Computed values

Compound, Space group, System, Functional, Calculated electronic band gap [eV], measured
Si2GeSn(11-20) slab, R3m, "hydrogen-terminated film, 6.1 Å thick", DFT-PBEsol, 1.34, -
ZrVC2(10-10) slab, R-3m, d_slab = 4.5 Å, DFT-PBEsol, 0.00, -
In2Ga3AlP6, Cm, -, hybrid DFT (HSE06), 2.11, -
Y3LuAl2O9, P31m, -, RPBE, 4.12, -
MgZnCd2O4, Amm2, -, TPSS, 0.56, -
rock-salt calcium sulfide(001) slab, -, d_slab = 8.5 Å, hybrid DFT (HSE06), 3.57, "bulk CaS (NaCl type, Fm-3m): band gap 4.43 eV (single crystal, 2 K, indirect, X conduction band to Gamma valence band)"
indium monosulfide, P63/mmc, "2D sheet, number of layers: 2", hybrid DFT (HSE06), 2.30, "bulk InS (orthorhombic, Pnnm): band gap 1.9 eV"
SnSiO4, P21, -, HSE06@PBE, 4.28, -
sulfur, P3121, -, PBE+D3(BJ), 1.84, "S (native sulfur, Fddd): band gap 2.6 eV (approximate)"
FeB-type TiSi, Pnma, "(001) surface, 19.9 Å film", DFT-PBEsol, 0.00, "bulk TiSi (Pnma): band gap 0 eV (metallic, no gap)"
LaSbOSe2, P4/nmm, "(100) surface, 6.1 Å film", HSEsol, 0.00, "bulk LaSbOSe2 (P4/nmm): band gap 1.0 eV (powder, diffuse reflectance)"
BiSbSe2Te, R3m, "2D sheet, number of layers: 2", hybrid DFT (HSE06), 0.61, "bulk BiSbSe2Te (alloy, R-3m): band gap 0.26 eV (5 K, onset of infrared transmittance)"